Computed values

PbZn4Te5 [Imm2, no. 44]
functional: PET-OMAD-S (machine-learned potential)
energy of formation: -0.31 eV/atom

HfZrRuZn [I4/mmm, no. 139]
functional: r²SCAN
volume: 17.6 Å³/atom

LiY2AuO2Te2 [P-4m2, no. 115], +2.4% [100] uniaxial strain
functional: GGA-PBEsol
lowest optical phonon at the zone centre (negative if imaginary): 35.00 cm⁻¹

K2MgGeCl6 [R-3, no. 148]
functional: r²SCAN+SOC
energy of formation: -1.80 eV/atom

MgZnSSe [P-4m2, no. 115], +1% isotropic strain within the (001) plane
functional: PET-OMAD-S (machine-learned potential)
energy relative to the unstrained cell: 0.860 meV/atom
mean in-plane stress, positive in tension: 0.605 GPa

Rb2LiIrI2Br4 [C2/m, no. 12]
functional: GGA-PBEsol
remark: doubtful
hole mass (harmonic mean over directions): 2.180 m_e

WRuAl2 [I4/mmm]
functional: GGA-PBEsol
resistivity times mean free path, ρλ (mean over directions): 7.172 10⁻¹⁶ Ω m²
resistivity times mean free path, ρλ (in the basal plane): 6.930 10⁻¹⁶ Ω m²
resistivity times mean free path, ρλ (along c): 7.708 10⁻¹⁶ Ω m²
Poisson's ratio (Hill average): 0.364
longitudinal speed of sound in a polycrystal: 5.446 km/s
transverse speed of sound in a polycrystal: 2.519 km/s

Pt3In [P63/mmc, no. 194]
functional: r²SCAN
density: 17.87 g/cm³
mean distance to the nearest neighbour: 2.814 Å
lattice constant a: 5.702 Å
lattice constant c: 4.620 Å
mean distance from the Pt site to its 12 nearest neighbours: 2.841 Å
experimental value: Pt3In (yixunite, Pm-3m): density = 18.33 g/cm³ (given as specific gravity)

NiAs-type titanium monoselenide
functional: vdW-DF3-opt1
volume: 16.7 Å³/atom
experimental value: volume = 17.06 Å³/atom (diffraction)

Ba2PbF6 [Immm, no. 71], +1.6% (010) biaxial strain, out-of-plane dimension fixed
functional: HSE
calculated smallest direct gap: 6.729 eV
energy relative to the unstrained cell: 4.155 meV/atom
mean in-plane stress, positive in tension: 2.103 GPa

ZnTeO4 [P2/c, no. 13], at p = 12 GPa
functional: r²SCAN
volume: 10.4 Å³/atom

Ba2Sr2Ti2Se5S3 [P1]
functional: r²SCAN
mean electron mass: 1.48 m_e

AlAsGeSe [P3m1, no. 156]
functional: HSE06+D3
calculated band gap: 1.54 eV

InBNP [P3m1, no. 156]
functional: r²SCAN
remark: without LO-TO splitting
top optical phonon: 916 cm-1

TaPtS3Se [P3m1]
functional: r²SCAN+rVV10
lattice constant a: 3.489 Å
lattice constant c: 11.45 Å
density: 7.580 g/cm³
mean distance to the nearest neighbour: 2.449 Å

NaIrS2 [R3m, no. 160]
functional: r²SCAN
volume: 18.1 Å³/atom

SrPbCu2As2 [P-3m1, no. 164]
functional: r²SCAN
energy of formation: -0.50 eV/atom

Y2ZnGa [Amm2, no. 38]
functional: HSE
energy of formation: -0.55 eV/atom

Ga3AlSb3As [Cm]
functional: r²SCAN
density: 5.117 g/cm³
mean distance to the nearest neighbour: 2.567 Å
lattice constant a: 14.13 Å
lattice constant b: 4.268 Å
lattice constant c: 7.392 Å
β of the conventional cell: 100.0 °

chalcopyrite zinc tin antimonide, +3.6% isotropic strain within the (001) plane
functional: HSE
energy relative to the unstrained cell: 18.48 meV/atom
mean in-plane stress, positive in tension: 2.561 GPa

Be5Ti [P6/mmm, no. 191]
functional: r²SCAN
bulk modulus: 130 GPa

Ca2BeN2 [I4/mmm]
functional: WC
calculated smallest direct gap: 1.080 eV

SrMoO4 (strontium molybdate) [C2/c, no. 15], cell parameters taken from HgMoO4
functional: r²SCAN+D3(BJ)-ATM
static permittivity: 17.8
experimental value: unstrained SrMoO4 (I41/a): static permittivity = 9.49 (ceramic, microwave frequency)

Sc2GeTe [P63/mmc], +2.4% uniaxial strain along [11-20]
functional: r²SCAN
density of states within about 0.2 eV of the Fermi level: 0.156 states/eV per atom
energy relative to the unstrained cell: 4.151 meV/atom
uniaxial stress, positive in tension: 2.382 GPa